We ran DFT (PBEsol) on O6OsTc in P4/mmm (remark: doubtful) and found that its average nearest-neighbor distance is 1.859 Å.

We ran PET-MAD-S 1.6+D3(BJ) (machine-learned potential) on platinum disulfide in P-3m1 (ε_biax = +2% in the (0001) plane) (remark: doubtful: it relaxed to a cell whose proportions differ from the given one's by over 8%; without LO-TO splitting) and found that its top zone-centre optical mode is 340 cm⁻¹. As measured, PtS2 (P-3m1) has a highest zone-centre phonon of 343 cm⁻¹ (film, Raman).

We ran PET-OMAD-S (machine-learned potential) on ordered Mg0.25Cd0.25Zn0.5O in Pm (under uniaxial strain of +2.4% in the [010] direction) and found that its volume is 12.9 Å3/atom.

We ran MACE-MPA-0 (machine-learned potential) on BiLaTe3 in Cmcm and found that its volume is 35.1 Å3/atom.

We ran DFT (PBEsol) on ordered W0.75Mo0.25Ge0.25Si1.75 in Imm2 and found that its formation energy per atom is -0.42 eV/atom.

When a sheet of CrAsS4 (+0.75% biaxial strain in its plane) is calculated with DFT (PBE) (remark: not the ground state), the largest single-site spin moment (m_max) is 3.146 μ_B.

When ordered AlP0.5As0.25Sb0.25 in P-42m is calculated with r2SCAN meta-GGA, the formation energy per atom is -0.54 eV/atom.

When AsNPbZr in P3m1 (under 2 GPa pressure) is calculated with rev-vdW-DF2, the density of electronic states g(E) within roughly 0.2 eV on either side of the Fermi level is 0.405 states/eV per atom and the Fermi velocity averaged over the Fermi surface is 7.094 10⁵ m/s.

When CoNiSi4 in R-3m (under 2.5 GPa pressure) is calculated with DFT (PBEsol), the volume is 12.5 Å3/atom.

We ran r2SCAN meta-GGA on BaHfO6Ti2 in P4/mmm (under 16 GPa pressure) and found that its dilatation ΔV/V is -6.876 %.

When ceria (cerium dioxide) in Fm-3m is calculated with PBE+D3, the calculated smallest valence-to-conduction band gap at the same k-point is 2.155 eV. Experimentally, it has a smallest direct gap of 3.37 eV (fluorite, powder, diffuse reflectance).

When chalcopyrite silver aluminium selenide in I-42d (ε_biax = +3% in the (110) plane) is calculated with PBE+D3(BJ), the volume is 25.2 Å3/atom. In the lab, unstrained AgAlSe2 (I-42d) shows a volume of 23.83 Å³/atom (diffraction).

When AgCu2Al3 in P4/mmm is calculated with PET-OMat-S (machine-learned potential), the lowest optical phonon frequency at Γ (imaginary shown as negative) is 43.68 cm⁻¹.

When W4BSe in I-4m2 is calculated with PET-MAD-S 1.6 (machine-learned potential), the volume is 15.2 Å3/atom.

We ran r2SCAN meta-GGA on InS in Fm-3m (on the lattice of GdS) and found that its density of electronic states g(E) within roughly 0.4 eV on either side of the Fermi level is 0.403 states/eV per atom.

When CCrTaV in P-3m1 is calculated with DFT (PBEsol) (remark: doubtful: it includes the strain energy of another functional's geometry), the formation energy per atom is -0.09 eV/atom.

When GeSi11 in Pmm2 is calculated with optB88-vdW, the calculated smallest valence-to-conduction band gap at the same k-point is 0.879 eV.

When Al3C5Ta3 in P6_3/mmc (at the lattice parameters of Zr3Al3C5) is calculated with r2SCAN meta-GGA, the average nearest-neighbor distance is 2.135 Å and the average of the 6 shortest interatomic distances from the Ta site is 2.359 Å.

When GeO6SiW in P2 is calculated with DFT (PBE), the density ρ is 4.266 g cm⁻³, the average nearest-neighbor distance is 1.705 Å, the unit-cell edge length a is 4.688 Å, the b lattice parameter is 6.453 Å, the cell parameter along the c axis is 5.339 Å and the angle β between the conventional lattice vectors a and c is 113.5 deg.

When GaAlO3 in R3c is calculated with WC, the average electron effective mass is 0.33 m_0.

We ran revPBE on MgCd5S3Se3 in P3m1 and found that its average electron effective mass is 0.12 m_0.

When WFeP8 in P-31c is calculated with DFT (PBE), the largest single-site spin moment (m_max) is 0.000 μ_B.

When Hg2S5SnZn2 in Imm2 is calculated with revTPSS, the volume is 23.5 Å3/atom.

When Bi2Pd3S2 in R-3m is calculated with SevenNet-0 (machine-learned potential), the volume is 21.5 Å3/atom.